Simulation summary

Calculations on Ga1 Ru3 Sc2 (Cmmm, #65) with OFR2 yield a density of states N(E) averaged over approximately EF ± 0.2 eV of 0.881 states/eV per atom. Calculations on wurtzite MgTe (P = 3 GPa) with sX-LDA yield a calculated min. direct gap of 3.402 eV. Measurements on MgTe (β, wurtzite, P63mc) at ambient pressure find a band gap of 3.49 eV (direct). Calculations on B6 Mo2 W1 (R-3m, #166) with PET-MAD-S 1.6 (machine-learned potential) yield an isotropic shear modulus μ (Hill approximation) of 93.45 GPa, a polycrystalline Young's modulus (Hill) of 239.4 GPa, a Poisson's ratio (Voigt–Reuss–Hill average) of 0.281, a polycrystalline longitudinal sound velocity of 5.768 km s⁻¹, a polycrystalline transverse sound velocity of 3.184 km s⁻¹ and a θD^el of 511.3 K. With SG4, we obtain for C2 V2 W1 (R-3m, #166) (remark: without LO-TO splitting) a highest phonon wavenumber at q = 0 (without LO–TO splitting) of 656 1/cm. Calculations on ordered Mg0.8Zn0.2O (Immm, #71) (P = 8 GPa) with r2SCAN meta-GGA yield a lattice parameter a of 2.939 Å, a unit-cell edge length b of 4.152 Å, a c lattice constant of 14.69 Å, a volumetric mass density of 4.496 g/cm3, a mean nearest-neighbour distance of 2.066 Å and a shortest Mg–neighbor distance in the first coordination shell of 2.055 Å. Calculations on fluorite-type PtIn2 (+1.5% [110] uniaxial strain) with MACE-MPA-0 (machine-learned potential) yield a lowest ω_opt(Γ) (< 0 if imaginary) of 121.6 1/cm. Calculations on ordered HgSe0.5Te0.5 (P3m1, #156) with HLE17 yield a calculated band gap Eg of 0.00 eV. With PET-OMat-S (machine-learned potential), we obtain for Ga3AsSb2 (I-4m2) a mean κ_lat (T = 300 K) of 15.43 W/(m·K), an in-plane (⊥ c) lattice thermal conductivity at 300 K of 16.75 W/(m·K), a c-axis component of the lattice thermal conductivity tensor at 300 K of 12.79 W/(m·K) and an average κL at 300 K (isotopically pure) of 15.67 W/(m·K). Calculations on As3 Ca1 (C2/m, #12) with GGA-PBEsol yield an atomic volume of 22.1 Å^3/atom. When As3 Ca1 (P-1) is measured, the volume is 22.86 Å³/atom (diffraction). With r2SCAN+D3(BJ)-ATM, we obtain for Al3 As1 B1 P3 (Pmm2, #25) (remark: doubtful) a mean electronic dielectric constant ε∞ of 8.527 and a long-wavelength refractive index n∞ averaged over polarisation directions of 2.920. With HSE06 hybrid DFT, we obtain for N1 Ti2 (R-3m, #166) (keeping the Mo2N lattice) a density of states N(E) averaged over approximately EF ± 0.2 eV of 0.735 states/eV per atom and a Fermi velocity averaged over the Fermi surface of 3.367 10⁵ m/s. With DFT-LDA, we obtain for Al2 Ga1 In1 N4 (P-42m, #111) (P = 2.5 GPa) a calculated band gap Eg of 2.14 eV. With rVV10, we obtain for Bi1 Ge1 Te3 (R-3, #148) an isotropic shear modulus μ (Hill approximation) of 13.94 GPa, a polycrystalline Young's modulus (Hill) of 35.69 GPa, a second-order elastic constant C11 of 57.81 GPa, a second-order elastic constant C12 of 18.48 GPa, a second-order elastic constant C13 of 17.69 GPa and a second-order elastic constant C33 of 31.12 GPa. Calculations on B2 In1 O6 Sr1 (R-3, #148) with MACE-MPA-0 (machine-learned potential) yield a lowest ω_opt(Γ) (< 0 if imaginary) of 91.72 1/cm. Calculations on Au2 Cu2 Mg2 Sc1 Zr1 (P-4m2, #115) (keeping the Mg2ScZrAu2Ag2 lattice) with rSCAN yield a calculated band gap Eg of 0.00 eV. Calculations on Ir1 Mn1 Rh1 Ta1 (Pmmm, #47) with optB88-vdW yield a total magnetic moment per atom of 0.47 Bohr magnetons per atom. With GGA-PBEsol, we obtain for Pb1 Te2 (I4/mcm, #140) a lowest ω_opt(Γ) (< 0 if imaginary) of -30.00 1/cm. Calculations on N1 Na1 O3 (R-3c, #167) (keeping the AgNO3 lattice) with DD-RSH-CAM yield a calculated band gap Eg of 9.62 eV. Calculations on Cd1 Mg3 S3 Se1 (Cm, #8) with GGA-PBEsol yield a bulk modulus B0 of 55 GPa. Calculations on Mg1 Pt2 Sn1 Sr1 (I-4m2, #119) with GGA-PBEsol yield a density of states N(E) averaged over approximately EF ± 0.2 eV of 0.441 states/eV per atom, an isotropic shear modulus μ (Hill approximation) of 26.26 GPa, a polycrystalline Young's modulus (Hill) of 71.88 GPa, a second-order elastic constant C11 of 110.8 GPa, a second-order elastic constant C12 of 70.50 GPa and a second-order elastic constant C13 of 81.31 GPa. With HSE06+D3(BJ), we obtain for NbOIBr2 (C2) a bulk modulus B0 of 19 GPa. Calculations on Ga1 In1 O4 Zn1 (R3m, #160) (-3% [11-20] uniaxial strain) with r2SCAN meta-GGA yield a lattice parameter a of 3.318 Å, a c lattice constant of 25.97 Å, a volumetric mass density of 6.459 g/cm3, a mean nearest-neighbour distance of 1.975 Å, a shortest O–neighbor distance in the first coordination shell of 1.891 Å and a distance from oxygen to the furthest atom in its first coordination sphere of 2.206 Å. Experimentally, Ga1 In1 O4 Zn1 (amorphous) has a density of 5.9 g/cm³ (film, X-ray reflectivity). Calculations on Ca1 Li1 (Pm-3m, #221) with r2SCAN meta-GGA yield a volumetric mass density of 1.216 g/cm3, a mean nearest-neighbour distance of 3.468 Å, a lattice parameter a of 4.005 Å and a ⟨d⟩ from the Ca site to its 8 NNs of 3.468 Å. With r2SCAN meta-GGA, we obtain for ordered Hg0.25Zn0.75S (Cm, #8) (P = 2 GPa) an atomic volume of 20.5 Å^3/atom.